Simulation summary

trigonal HgYCsF6 in P312 by r²SCAN (remark: doubtful: two programs disagree under PBEsol) -> lattice constant c 6.179 Å
orthorhombic AlB2PAs2 in Imm2, ε_[010] = +3.6%, uniaxial by r²SCAN -> lowest ω_opt(Γ) (< 0 if imaginary) 158.7 1/cm, average lattice thermal conductivity at room temperature 96.98 W m⁻¹ K⁻¹, lattice thermal conductivity (κ_xx + κ_yy + κ_zz)/3 at room temperature with one isotope per element 98.07 W m⁻¹ K⁻¹
cubic BiPtSc in F-43m by r²SCAN -> VRH Poisson's ratio 0.310, longitudinal sound velocity v_l (polycrystalline) 3.982 km s⁻¹, polycrystalline transverse sound velocity 2.089 km s⁻¹, elastic Debye temperature θ_D 245.2 K
trigonal MgRaPH in P3m1, under biaxial strain of +1% in the (0001) plane, other dimensions fixed by PET-MAD-S 1.6+D3(BJ) (machine-learned potential) -> strain-induced change in total energy 1.696 meV/atom, direction-averaged in-plane stress σ_ip (positive for tension) 1.148 GPa
tetragonal Ag2ZnSnS4 (silver zinc tin sulfide) in I-42m by PBEsol -> heat of formation -0.39 eV/atom
Lu in P63/mmc by rev-vdW-DF2 -> mean atomic volume 27.6 A^3/atom [experiment: volume = 29.69 Å³/atom (diffraction)]
monoclinic In3AsS2Se4 in Cm, in the Sb3AsS2Se4 lattice by HSE06+D3(BJ) -> calculated band gap 0.79 eV
tetragonal TiHf2Hg in P4/mmm by HISS (remark: without LO-TO splitting) -> ω_max(Γ) 235 1/cm
rhombohedral perovskite potassium niobate, ε_[11-20] = +3%, uniaxial by r²SCAN -> mean atomic volume 13.2 A^3/atom [experiment: unstrained KNbO3 (P4mm): volume = 12.98 Å³/atom (diffraction)]
BaAu in P63/mmc, on the lattice of BaIr by r²SCAN -> in-plane ρλ product 22.87 10⁻¹⁶ Ω m², out-of-plane (c-axis) ρλ product 12.15 10⁻¹⁶ Ω m²
rutile-type ZrO2 in P42/mnm, at 4 GPa by HSE06 -> calculated band gap 5.22 eV [experiment: ZrO2 (phase not stated) at ambient pressure: band gap = 5.8 eV (indirect)]
hexagonal Hg3Ni2Zr in P6/mmm by r²SCAN -> mean atomic volume 18.3 A^3/atom
orthorhombic ordered Mg0.5Cd0.5S0.25Te0.75 in Pmm2 by r²SCAN -> heat of formation -0.90 eV/atom
monoclinic VCsBr6 in C2/m, in the CsVCl6 lattice by HSE06 (remark: doubtful) -> calculated min. direct gap 1.200 eV
rhombohedral AlB3N3As in R3m by r²SCAN (remark: without LO-TO splitting) -> ω_max(Γ) 1165 1/cm
hexagonal PtMgP in P-6m2 by TM -> heat of formation -0.56 eV/atom
Heusler InCu2Sc in Fm-3m, +1% isotropic strain within the (001) plane by PBEsol (remark: without LO-TO splitting) -> ω_max(Γ) 238 1/cm
orthorhombic AuPdRuV in Pmmm by WC (remark: doubtful) -> net magnetic moment μ 0.10 Bohr magnetons per atom
tetragonal PtAgSrSi2 in I-4m2 by PBEsol -> heat of formation -0.60 eV/atom
NaBeBi in P63/mmc by PBEsol -> hole effective mass m_h* harmonically averaged over directions 0.153 mₑ, polycrystalline shear modulus in the Voigt-Reuss-Hill approximation 22.31 GPa, VRH Young's modulus 54.30 GPa, C11 110.0 GPa, C12 29.51 GPa
rhombohedral Cd2TlBO3BrCl in R3 by HSE06 -> mean atomic volume 26.2 A^3/atom
rhombohedral Mo2O3 (molybdenum(III) oxide) in R-3c, ε_[11-20] = +1%, uniaxial by PET-MAD-S 1.6 (machine-learned potential) -> lowest ω_opt(Γ) (< 0 if imaginary) 198.2 1/cm
tetragonal MgBaSF2 in P4mm by AM05 -> conduction-band effective mass 0.45 mₑ
rhombohedral ordered Hg0.25Mg0.75Te0.75Se0.25 in R3m by r²SCAN -> heat of formation -0.91 eV/atom
TiPt2Se4Te2 in P-3m1, +1% uniaxial strain along [11-20] by r²SCAN+rVV10 -> net magnetic moment μ 0.03 Bohr magnetons per atom
cubic BaSi2 (barium disilicide) in P4332, under biaxial strain of +2% in the (111) plane, other dimensions fixed by HISS -> calculated band gap 0.52 eV [experiment: unstrained BaSi2 (orthorhombic BaSi2 type, Pnma): band gap = 1.3 eV (300 K, indirect)]
Ca5OSe4 in I-4m2 by PBEsol -> conduction-band effective mass 0.35 mₑ
orthorhombic GaVO4 (gallium vanadate) in Cmcm by PBEsol (remark: doubtful) -> conduction-band effective mass 2.89 mₑ
tetragonal Sn3Au4 in I4/mmm by BEEF-vdW -> mean atomic volume 23.5 A^3/atom
rhombohedral HfSeH2 in R-3m, -2% isotropic strain within the (0001) plane by r²SCAN+rVV10 -> strain-induced change in total energy 8.805 meV/atom, direction-averaged in-plane stress σ_ip (positive for tension) -5.638 GPa
orthorhombic ZrAl4SiO10 in Amm2 by MACE-MPA-0+D3(BJ) (machine-learned potential) -> polycrystalline shear modulus in the Voigt-Reuss-Hill approximation 79.54 GPa, VRH Young's modulus 209.5 GPa, maximum phonon frequency at Γ (simulation cell) 920.4 1/cm, VRH Poisson's ratio 0.317, longitudinal sound velocity v_l (polycrystalline) 8.736 km s⁻¹, polycrystalline transverse sound velocity 4.520 km s⁻¹
InGa2P2Sb in Imm2, -0.75% uniaxial strain along [010] by LDA -> strain-induced change in total energy 0.469 meV/atom, uniaxial tensile stress (negative in compression) -0.790 GPa